DFT results

P-62m TaN(10-11) on P-43m Cu3TaS4(110) | r²SCAN+rVV10 (remark: this method failed a lab check: work of separation) | interface separation energy 1.42 J m-2
Nb (110) [Im-3m] deposited on PbTiO3 (100) [P4mm] | r²SCAN+rVV10 with HSE06 band edges (remark: this method failed a lab check: a barrier's change between two metals on one substrate) | Schottky barrier height for electrons 0.235 eV | Schottky barrier height for holes 2.62 eV
MgBr2 (0001) [P-3m1]/HfO2 (10-1) [P21/c] interface | r²SCAN+rVV10 | interface separation energy 0.275 J m-2 | shortest film–substrate distance 2.94 Å | potential step due to the interface dipole -0.648 eV
CoPt (101) [P4/mmm]/KNdTe2 (0001) [R-3m] interface | r²SCAN+rVV10 | shortest film–substrate distance 3.34 Å | potential step due to the interface dipole 2.74 eV
1L-antimonene contacted by Au (111) | r²SCAN+rVV10 with HSE06 band edges (remark: this method failed a lab check: a barrier's change between two contacts, against spectra) | Schottky barrier height for electrons 0.771 eV | Schottky barrier height for holes 0.698 eV
interface between NiAl (110) and TiC (001) | r²SCAN+rVV10 | work of interfacial separation per unit area 2.33 J m-2 | adhesion work (no more than twice the surface energy of the metal) 2.33 J m-2 | contact angle (CA) 80.5 ° | interface distance d_int 1.97 Å
ZrB (R-3m) | r2SCAN meta-GGA | mass of Mg taken up in step 1 relative to initial sample mass 11.9 %
Y5Ge3/Si (111) contact | r2SCAN meta-GGA | specific interface energy γi 0.160 J m-2
CuAl (11-2) [C2/m]/Y5Si3 (10-10) [P63/mcm] interface | r²SCAN+rVV10 | interface separation energy 2.85 J m-2 | shortest film–substrate distance 2.39 Å | work function of the film minus that of the substrate 1.39 eV
NaYS2 (10-14) [R-3m]/SiGe (110) [F-43m] | r²SCAN+rVV10 with HSE06 band edges | valence band offset of the film with respect to the substrate -2.55 eV | conduction band offset of the film with respect to the substrate -0.373 eV
Pd3Sn (100) [Pm-3m]/PdS2 (001) [Pbca] interface | r²SCAN+rVV10 (remark: this method failed a lab check: work of separation) | interface separation energy 1.63 J m-2
VNi3 (001) [I4/mmm]/Cu (100) [Fm-3m] interface, fit 2 | r²SCAN+rVV10 | interface separation energy 4.99 J m-2 | shortest film–substrate distance 2.52 Å | work function of the film minus that of the substrate 0.186 eV
Zn4CdS5 (I-4) | G0W0 with spin-orbit coupling | calculated E_gap 3.3 eV [experiment: Zn4CdS5 (alloy, F-43m): band gap = 3.25 eV (film, 190 nm, optical absorption)]
P63/mmc Ti(10-10) on P63mc BeO(11-20) | r²SCAN+rVV10 with HSE06 band edges (remark: this method failed a lab check: a barrier's change between two metals on one substrate) | Schottky barrier height for electrons 4.32 eV | Schottky barrier height for holes 5.28 eV
InVO4 (001) [Cmcm]/RbH (110) [Fm-3m] interface, fit 2 | r²SCAN+rVV10 | interface separation energy 1.75 J m-2 | shortest film–substrate distance 1.72 Å | potential step due to the interface dipole 1.81 eV
In5Tl3Se8 (P422) | HSE06 with spin-orbit coupling where it matters, at 300 K | HSE06 density-of-states hole mass mdh 0.65 m₀
YMg (100) [Pm-3m]/AgLaOS (102) [P4/nmm] interface | r²SCAN+rVV10 | shortest film–substrate distance 2.20 Å | potential step due to the interface dipole 0.0529 eV
Bi(0001) on Ta2C(01−12) (anti-CdI2 structure) | r²SCAN+rVV10 | work of interfacial separation per unit area 2.05 J m-2 | adhesion work (no more than twice the surface energy of the metal) 0.622 J m-2 | contact angle (CA) 0 ° | interface distance d_int 1.58 Å
RhGe/Si (111) contact | r2SCAN meta-GGA | specific interface energy γi -0.138 J m-2
Sc6SiS4 (Cmcm) | r2SCAN meta-GGA | mass per unit volume 3.45 g/cm^3 | decomposition energy (negative if stable) 18 meV per atom | atomisation energy per atom 5.42 eV atom⁻¹ | Fermi-level density of states 0.55 per eV per atom
monolayer ZrSe3 on Ag(100) | r²SCAN+rVV10 (remark: the sheet didn't stay whole) | unrelaxed separation energy per unit area 1.25 J m-2 | vertical distance between the monolayer and the surface 2.51 Å | contact work function 4.29 eV | vacuum level change (sheet-covered minus bare surface) 0.659 eV
Fm-3m Ag(110) on P63/mmc Ru(10-10), fit 3 | r²SCAN+rVV10 | interface separation energy 2.77 J m-2 | shortest film–substrate distance 2.60 Å | work function of the film minus that of the substrate -0.599 eV
TaO2 (100) [P42/mnm]/Ag (111) [Fm-3m] interface | r²SCAN+rVV10 | interface separation energy 0.613 J m-2 | shortest film–substrate distance 2.43 Å | work function of the film minus that of the substrate -0.195 eV
I4/mcm Ta2Si(101) on Pmna PdP2O6(210) | r²SCAN+rVV10 (remark: this method failed a lab check: work of separation) | interface separation energy 2.58 J m-2